First-principles data

monoclinic SnGeSiN4 (Pm), -1.2% equibiaxial strain in (100) by HSE06@PBE -> calculated Eg^dir 3.076 eV
hexagonal MgCd2S3 (P63mc), (10-10) plane strained biaxially by +2%, remaining dimensions unchanged by HSE06@PBE -> calculated Eg^dir 2.325 eV
tetragonal Ga5P2As3 (I-4m2), [100] axis strained uniaxially by +1% by DFT-PBE -> calculated Eg^dir 0.592 eV [lab value: unstrained GaAs0.6P0.4 (alloy, F-43m): band gap 1.91 eV (300 K)]
orthorhombic SnGeSe2 (Pmc21), uniaxial ε_[100] = +2%, ε⊥ = 0 by HSE06@PBE -> calculated Eg^dir 1.148 eV
monoclinic Ga7AlP6Sb2 (Pm), -3% equibiaxial strain in (001) by PBE+D3(BJ) (remark: doubtful: the gap is so narrow that the bands may be crossed or inverted) -> calculated Eg^dir 0.054 eV
K6Si2O7 (P21/c), +2.4% uniaxial strain along [010] by PW91 -> calculated Eg^dir 3.750 eV
MgCdZn2O4 (Pmm2), -3% biaxial strain in the (100) plane by HSE06@PBE -> calculated Eg^dir 2.521 eV
GaSbN2 (P3m1), at 0.5 GPa by r2SCAN+D3(BJ) (remark: doubtful: the gap is so narrow that the bands may be crossed or inverted) -> calculated Eg^dir 0.674 eV